Calculated properties

1. PdNi3Se6 (R3), neutral V_Ni (site 3 of 3), vs. pure elements, 30 atoms/cell: DFT-HSE06 (remark: doubtful: it includes the strain energy of another functional's geometry) energy of formation 1.4 eV
2. MgAg2SiS4 (I-42m), neutral V_Mg, 32 atoms per supercell: DFT-r2SCAN average outward relaxation of the first-neighbor shell around the defect -0.171 Å, displacement d_max of the most displaced host atom 0.207 Å
3. TiTaNiAu (P4mm): DFT-r2SCAN unit-cell edge length a 3.194 Å, c lattice constant 6.048 Å, volumetric mass density 13.04 g/cm³, nearest-neighbor distance averaged over all atoms 2.647 Å, min. internuclear distance 2.585 Å
4. SbTeSe (C2/m), Ge_Sb, 1/12 substitution: DFT (LDA) (remark: doubtful: it includes the strain energy of another functional's geometry) ΔE_sub 0.2 eV
5. BaFeCoP2 (I-4m2), neutral V_Co, vs. pure elements, 25 atoms/cell: vdW-DF-cx (remark: doubtful: it includes the strain energy of another functional's geometry) energy of formation 1.9 eV
6. arsenopyrite-type rhodium diphosphide (100) surface (P2_1/c), 15.8 Å thick layer: SCAN+rVV10 (remark: doubtful: it includes the strain energy of another functional's geometry) γ_surf 1.4 J/m²
7. alpha-trisilicon tetranitride, Au_Si (site 2 of 2), 1/12 substitution: DFT-r2SCAN calculated max. energy gap near EF 2.104 eV, calculated E_LUMO − E_HOMO 0.000 eV; vs observed: undoped Si3N4 (P31c): optical gap 5.6 eV (powder, diffuse reflectance edge)
8. Zr2O (Pnnm): MACE-MPA-0 (machine-learned potential) (remark: doubtful: it relaxed to a cell whose proportions differ from the given one's by over 8%) C44 94.09 GPa, ν_VRH 0.368, polycrystalline longitudinal elastic wave velocity vl 6.092 km/s, polycrystalline shear wave velocity 2.784 km/s, Debye temperature derived from elastic moduli 367.2 K
9. RhSbSe4, free-standing 2D crystal: DFT-PBEsol electron affinity 4.9 eV
10. Ta2W3S8Se2 (Cm): DFT-r2SCAN average DOS within approximately ±0.4 eV of the Fermi level 0.219 states/eV per atom
11. InPO4 (indium orthophosphate) (I4_1/amd), neutral V_In, 36 atoms per supercell: DFT-r2SCAN average outward relaxation of the first-neighbor shell around the defect 0.071 Å, displacement d_max of the most displaced host atom 0.088 Å
12. SrGeF, slab cut parallel to the (11-20) plane, thickness: approx. 8 Å, indexing: ordered cell, substitution: Si for outermost Ge: HSEsol valence band maximum below the vacuum level 3.5 eV
13. LaRhNiAl2 (100) surface (P4/nmm), 8.5 Å thick layer: DFT-HSE06 (remark: doubtful: it includes the strain energy of another functional's geometry) γ_surf 1.5 J/m²
14. ZrNbSb (Fmmm): DFT-r2SCAN unit-cell edge length a 5.820 Å, unit cell dimension b 5.831 Å, c lattice constant 14.99 Å, volumetric mass density 7.986 g/cm³, nearest-neighbor distance averaged over all atoms 2.923 Å, average distance from Sb to its 9 nearest neighbors 2.933 Å
15. GdPt2Si2 (P4/nmm), (100) surface, 8.3 Å film: BEEF-vdW calculated band gap 0.0 eV
16. Sr2CaAu2 (P4/mbm), neutral V_Au, vs. pure elements, 40 atoms/cell: DFT-r2SCAN energy of formation 1.8 eV